Compound	Symmetry	Theory	Static dielectric constant ε0	observed
yttrium(III) fluoride	Cmcm, orthorhombic	DFT (r2SCAN)	9.5	YF3 (Pnma): static permittivity = 9.723 (along b, 295 K, polarized infrared reflectance)
inverse weberite MnVF5·2H2O	-	r²SCAN+U and HSE06	6.4	-